Computed values

- tetragonal EuAuZn2Ge (europium gold zinc germanide) [I4mm]: r2SCAN spin polarisation of the electronic states near the Fermi level 68.68 %, polycrystalline shear modulus in the Voigt-Reuss-Hill approximation 36.36 GPa, Young's modulus E in the Hill approximation 94.65 GPa, C11 138.4 GPa, C12 28.19 GPa, C13 64.49 GPa
- rhombohedral NiO (nickel oxide) [R3m]: PBEsol spin polarisation of the electronic states near the Fermi level -34.09 %, max. atomic spin moment ms 1.338 μ_B; vs lab value: NiO (Fm-3m): ordered moment = 2 μB (for Ni, bulk)
- triclinic Sc10CoRu intermetallic [P-1]: PBEsol spin polarisation of the electronic states near the Fermi level 0.64 %, max. atomic spin moment ms 0.194 μ_B
- tetragonal Rb3OsO4 (rubidium osmium oxide) [I4/mmm]: SCAN+rVV10 spin polarisation of the electronic states near the Fermi level 100 %, max. atomic spin moment ms 0.661 μ_B
- tetragonal ErZrBi intermetallic [P4/nmm], P = 3 GPa: r2SCAN spin polarisation of the electronic states near the Fermi level -67.38 %, max. atomic spin moment ms 2.546 μ_B
- orthorhombic TiNbCo5Ni intermetallic [Pmm2]: MS1 (remark: doubtful) spin polarisation of the electronic states near the Fermi level -82.78 %, max. atomic spin moment ms 1.233 μ_B
- orthorhombic AgCrF5 (silver chromium fluoride) [Immm], FM ordering: OFR2 spin polarisation of the electronic states near the Fermi level 76.46 %, max. atomic spin moment ms 2.075 μ_B
- USn3 [Pm-3m]: HSE12s (remark: not the ground state; doubtful) spin polarisation of the electronic states near the Fermi level 10.52 %, max. atomic spin moment ms 2.692 μ_B
- trigonal BaIrGeO6 [P312], +1% (0001) biaxial strain: r2SCAN spin polarisation of the electronic states near the Fermi level 78.12 %, max. atomic spin moment ms 1.529 μ_B, total energy per atom referenced to zero strain 2.174 meV atom⁻¹, mean in-plane normal stress in the tension-positive convention 2.561 GPa
- rhombohedral CuAgIrBr6 (copper silver iridium bromide) [R3]: optB88-vdW (remark: doubtful: the smearing may have much effect on the result) spin polarisation of the electronic states near the Fermi level -36.26 %, max. atomic spin moment ms 0.300 μ_B
- Ba2CoZnSe6 [Fm-3m]: r2SCAN spin polarisation of the electronic states near the Fermi level -34.37 %, max. atomic spin moment ms 1.067 μ_B
- cubic Fe7Cu intermetallic [Fm-3m]: r2SCAN+rVV10 spin polarisation of the electronic states near the Fermi level -69.10 %, max. atomic spin moment ms 2.861 μ_B
- monoclinic Eu3Sn2Se2Te3 [C2/m], fixed Cd3Sn2Se2Te3 cell: PBEsol spin polarisation of the electronic states near the Fermi level 97.22 %, max. atomic spin moment ms 6.774 μ_B
- hexagonal Mn4AgC2As [P-6m2]: PBEsol spin polarisation of the electronic states near the Fermi level -44.74 %, polycrystalline shear modulus in the Voigt-Reuss-Hill approximation 77.50 GPa, Young's modulus E in the Hill approximation 202.8 GPa, C11 288.9 GPa, C12 101.6 GPa, C13 132.9 GPa
- cubic CoAu3 intermetallic [Pm-3m], fixed CoPt3 cell: r2SCAN (remark: doubtful) spin polarisation of the electronic states near the Fermi level -31.28 %
- orthorhombic RuAg6Pd2 intermetallic [Immm], fixed RuPd2Pt6 cell: PBEsol spin polarisation of the electronic states near the Fermi level -52.03 %
- tetragonal CeIrAl4Sn2 intermetallic [P4/mmm]: LDA spin polarisation of the electronic states near the Fermi level 63.42 %, max. atomic spin moment ms 0.790 μ_B
- tetragonal CeIrAl4Si2 (cerium iridium aluminum silicide) [P4/mmm]: LDA spin polarisation of the electronic states near the Fermi level 14.72 %, max. atomic spin moment ms 0.096 μ_B; vs lab value: ordered moment = 1.41 μB (for Ce, at 3.2 K, by neutron diffraction, on a powder)
- CsKUBr6 [F-43m], +1.5% biaxial strain in the (111) plane, other dimensions held: r2SCAN (remark: doubtful) spin polarisation of the electronic states near the Fermi level 100 %
- orthorhombic Cr3Fe intermetallic [Cmcm], -2.4% (001) biaxial strain: PBEsol spin polarisation of the electronic states near the Fermi level 49.75 %, max. atomic spin moment ms 1.043 μ_B, total energy per atom referenced to zero strain 19.92 meV atom⁻¹, mean in-plane normal stress in the tension-positive convention -12.38 GPa
- orthorhombic Hf2FeCoNi2GaAl [Pmm2], fixed Ti2FeCoNi2GaAl cell: r2SCAN (remark: doubtful) spin polarisation of the electronic states near the Fermi level 68.78 %
- orthorhombic RhPd3 intermetallic [Pmmm]: HSE12s spin polarisation of the electronic states near the Fermi level -64.04 %
- tetragonal ErLi2Au3 intermetallic [P4/mmm]: r2SCAN (remark: not the ground state) spin polarisation of the electronic states near the Fermi level -68.84 %, max. atomic spin moment ms 2.526 μ_B
- tetragonal BaSrFe2O6 (barium strontium iron oxide) [P4/mmm], [001]–[100] shear strain: +2.25%: vdW-DF (remark: doubtful) spin polarisation of the electronic states near the Fermi level -24.60 %
- rhombohedral Cu4Co8Sn3Si (copper cobalt tin silicide) [R-3m], P = 8 GPa: PBEsol spin polarisation of the electronic states near the Fermi level -2.70 %, max. atomic spin moment ms 0.141 μ_B
- orthorhombic Hf2TiVO8 (hafnium titanium vanadium oxide) [Pmmm]: SOGGA spin polarisation of the electronic states near the Fermi level 96.36 %, max. atomic spin moment ms 0.941 μ_B
- rhombohedral KReF6 (potassium rhenium fluoride) [R-3m]: r2SCAN spin polarisation of the electronic states near the Fermi level 100 %, max. atomic spin moment ms 1.689 μ_B
- tetragonal Co2Sn3 intermetallic [P-4c2]: PBEsol (remark: doubtful) spin polarisation of the electronic states near the Fermi level -11.37 %, max. atomic spin moment ms 0.500 μ_B
- NiNO2F6 [Cmmm], on the lattice of PtNO2F6: rev-vdW-DF2 spin polarisation of the electronic states near the Fermi level -83.26 %, max. atomic spin moment ms 0.350 μ_B
- rhombohedral MoNi3 intermetallic [R-3m], fixed MoPd3 cell: r2SCAN (remark: doubtful: two programs disagree under PBEsol) spin polarisation of the electronic states near the Fermi level -51.70 %, max. atomic spin moment ms 0.907 μ_B
- V2CoNiSi2 [P-4m2]: optB88-vdW (remark: doubtful) spin polarisation of the electronic states near the Fermi level 38.20 %
- cubic Sr2HfMoO6 (strontium hafnium molybdenum oxide) [Fm-3m], fixed Ba2HfMoO6 cell: AM05 spin polarisation of the electronic states near the Fermi level 49.61 %, max. atomic spin moment ms 0.717 μ_B